| Crystal | Symmetry | Case | Functional | Remark | Result | lab value |
|---|---|---|---|---|---|---|
| HgGa4Sb4Te | R3m | +1% uniaxial strain along [11-20] | PBEsol | - | lowest optical phonon frequency at Γ (imaginary shown as negative) 20.92 cm^-1 | - |
| hexagonal KZnP | No. 194 | - | TM | - | computed direct gap Eg,dir 1.092 eV | - |
| Rh8PdPt | P4/m | - | MACE-MPA-0 (machine-learned potential) | - | G_Hill 124.6 GPa; VRH Young's modulus 322.5 GPa; C11 401.1 GPa; C12 175.9 GPa; C13 203.1 GPa; C33 380.6 GPa | - |
| AuCu | Pmmn | - | HSE06 | doubtful: it relaxed to a cell whose proportions differ from the given one's by over 8% | density of states within about 0.2 eV of the Fermi energy 0.207 states/eV per atom; mean magnitude of the group velocity on the Fermi surface 12.27 10⁵ m/s | - |
| trigonal Mg3Ga3Si2TaO14 | No. 150 | - | SevenNet-0 (machine-learned potential) | - | lowest optical phonon frequency at Γ (imaginary shown as negative) -164.1 cm^-1 | - |
| rhombohedral Hg2Zn3Se4Te | No. 160 | +1% biaxial strain in the (0001) plane, other dimensions held | HSE06 | - | computed direct gap Eg,dir 0.641 eV; E(ε) − E(0) 2.001 meV/atom; avg. in-plane stress (+ = tension) 1.171 GPa | - |
| C15 NbCr2 | - | -2.4% uniaxial strain along [110] | HSE06 | - | lowest optical phonon frequency at Γ (imaginary shown as negative) 196.4 cm^-1 | - |
| tetragonal CeCoGe3 | No. 107 | - | r²SCAN | without LO-TO splitting | ω_max(Γ) 299 cm^-1 | - |
| monoclinic ordered Ba0.125Sr0.875Sn2 | No. 6 | - | PET-OMat-S (machine-learned potential) | - | G_Hill 8.86 GPa; VRH Young's modulus 23.51 GPa; Poisson's ratio (Voigt–Reuss–Hill average) 0.326; polycrystalline P-wave velocity 2.530 km s⁻¹; transverse acoustic velocity vT in polycrystalline form 1.285 km s⁻¹; Debye characteristic temperature from elastic data 132.1 K | - |
| rhombohedral ordered Rb2Se0.5Te0.5 | No. 166 | -3.6% biaxial strain in the (11-20) plane, other dimensions held | r²SCAN | - | low-frequency dielectric constant 5.2 | - |
| tetragonal SrMg2H6 | No. 123 | - | PBEsol | - | formation enthalpy -0.36 eV per atom | - |
| orthorhombic B2NP | No. 31 | - | PET-OMat-S (machine-learned potential) | - | Debye characteristic temperature from elastic data 1237 K | - |
| rhombohedral Pb4SnTe5 | No. 166 | - | r²SCAN | without LO-TO splitting | ω_max(Γ) 127 cm^-1 | - |
| cubic Fr2RbBiH6 | No. 225 | - | LAK | - | computed bandgap 2.12 eV | - |
| tetragonal LaScAuSi2 | No. 119 | - | HSE06 | doubtful: it includes the strain energy of another functional's geometry | formation enthalpy -0.83 eV per atom | - |
| cubic Fr2MoAgCl6 | No. 225 | on the lattice of Fr2MoAgBr6 | optB88-vdW | - | maximum site-projected spin moment 2.550 μ_B | - |
| monoclinic AgGeSeS2 | No. 12 | -1.5% biaxial strain in the (001) plane | HSE12s | - | density of states within about 0.2 eV of the Fermi energy 0.515 states/eV per atom | - |
| CrNi3Zn2 | P4/mmm | - | PET-OMat-S (machine-learned potential) | without LO-TO splitting | ω_max(Γ) 284 cm^-1 | - |
| cubic TiRuAl2 | No. 216 | - | PBEsol | without LO-TO splitting | ω_max(Γ) 380 cm^-1 | - |
| w-boron arsenide | - | +1% biaxial strain in the (10-10) plane | PBEsol+D3 | - | E(ε) − E(0) 3.048 meV/atom; avg. in-plane stress (+ = tension) 3.648 GPa | - |
| Ti2Cu3Ga | P4/mmm | - | r²SCAN | - | magnetic moment 0.25 Bohr magnetons per atom | - |
| Zn3HgS4 | Amm2 | - | r²SCAN | - | formation enthalpy -0.74 eV per atom | - |
| tetragonal sodium tetraiodoindate | No. 82 | - | SCAN+rVV10 | - | cell volume per atom 45.4 Å³ per atom | NaInI4 (P21/c): volume 42.34 Å³/atom (diffraction) |
| NbAuLi | Cmme | at 9 GPa | HISS | - | computed bandgap 0.00 eV | - |
| orthorhombic tungsten | No. 66 | - | r²SCAN | - | theoretical density 18.70 g/cm³; average nearest-neighbor distance ⟨dNN⟩ 2.692 Å; unit cell dimension a 2.748 Å; cell length b 5.141 Å; c lattice constant 13.86 Å; ⟨dNN⟩ (W site, 10-fold coordination) 2.803 Å | W (Im-3m): density 19.3 g/cm³ (bulk) |
| monoclinic KZrSbO5 | No. 15 | - | SevenNet-l3i5 (machine-learned potential) | - | cell volume per atom 16.5 Å³ per atom | - |
| RuPSe | P21/c | +2.25% biaxial strain in the (001) plane | BLYP | - | cell volume per atom 18.7 Å³ per atom | - |
| KGeO6I | P312 | - | PBEsol+D3(BJ) | doubtful | directionally averaged hole effective mass (harmonic mean) 4.939 m_0 | - |
| monoclinic ordered AlP0.625Sb0.375 | No. 6 | +1.5% biaxial strain in the (010) plane | r²SCAN | - | lowest optical phonon frequency at Γ (imaginary shown as negative) 51.86 cm^-1 | - |
| monoclinic titanium tritelluride | No. 11 | - | HSE06+D3(BJ) | - | density of states within about 0.4 eV of the Fermi energy 0.236 states/eV per atom; maximum zone-centre vibrational frequency of the computational cell 283.2 cm^-1 | - |
| monoclinic HfZrTi2Ni4Ge4 | No. 6 | - | LDA | - | cell volume per atom 15.1 Å³ per atom | - |
| orthorhombic Ti2Au2In3Ga | No. 69 | - | r²SCAN | - | density of states within about 0.4 eV of the Fermi energy 0.510 states/eV per atom; maximum zone-centre vibrational frequency of the computational cell 249.1 cm^-1; ΔH_mix relative to TiAuIn2 (P4/mmm) and TiAuGa2 (P4/mmm) 26.18 meV/atom | - |